* MoNb6Au in Amm2, orthorhombic: GGA-PBEsol volume 17.1 Å³ per atom
* Ir8Ge in I4/mmm: SevenNet-l3i5 (machine-learned potential) volume 14.6 Å³ per atom
* Zn8SeTe7 in Fmm2: r2SCAN meta-GGA volume 27.8 Å³ per atom
* α-elemental boron, +2.4% biaxial strain parallel to (11-20): r2SCAN meta-GGA volume 7.5 Å³ per atom; vs lab value: unstrained B (R-3m): volume 7.32 Å³/atom (diffraction)
* ScZrP2 in P4/mmm, tetragonal: r2SCAN meta-GGA volume 18.6 Å³ per atom
* Sb2GaP2As in Imm2: PET-OMat-S (machine-learned potential) volume 27.3 Å³ per atom
* C6H6In2F2O4 in P-1, at 2 GPa: rVV10 volume 10.2 Å³ per atom
* Fe2Mn5 in Immm: MACE-MPA-0 (machine-learned potential) volume 11.0 Å³ per atom
* Au8Zn2Al in C2/m, monoclinic: GGA-PBEsol volume 16.2 Å³ per atom
* Hf3Fe4Al in R-3m, rhombohedral: r2SCAN meta-GGA volume 14.2 Å³ per atom
* TaCo5 in P-62m, hexagonal: EAM (force field) volume 11.9 Å³ per atom
* Sr2ZnBN3 in P4/mmm, tetragonal: r2SCAN meta-GGA volume 15.8 Å³ per atom
* YNiAl3 in Pnma, orthorhombic, -0.75% strain applied along the [010] axis: GGA-PBEsol volume 17.1 Å³ per atom
* K3In2Br5 in I4/mmm: GGA-PBEsol volume 34.7 Å³ per atom
* Pt3PdNi4 in Pmm2, orthorhombic: EAM (force field) volume 12.8 Å³ per atom
* ZrSnO4 in Pmm2, orthorhombic: MACE-MPA-0+D3(BJ) (machine-learned potential) volume 12.8 Å³ per atom
* C2H6N10S2 in P-1, at 3 GPa: r2SCAN+D3(BJ) volume 9.4 Å³ per atom
* LiLuS2 in R-3m, rhombohedral, -3% biaxial strain parallel to (0001): GGA-PBEsol volume 17.9 Å³ per atom
* Sc2CO in R-3m, rhombohedral: MACE-MPA-0 (machine-learned potential) volume 13.6 Å³ per atom
* Bi2InO4F in C2/m, monoclinic, -0.8% biaxial strain parallel to (001): GGA-PBEsol volume 13.7 Å³ per atom
* Heusler NbCo2Al in Fm-3m: GGA-PBEsol volume 12.8 Å³ per atom
* ordered AlP0.2As0.8 in Imm2, orthorhombic: optB88-vdW volume 23.0 Å³ per atom
* VNiSi in Pnma, orthorhombic, -1% biaxial strain parallel to (010): PET-OMat-S (machine-learned potential) volume 12.1 Å³ per atom
* PbGe9 in I-4m2, tetragonal: GFN1-xTB (tight binding) volume 25.8 Å³ per atom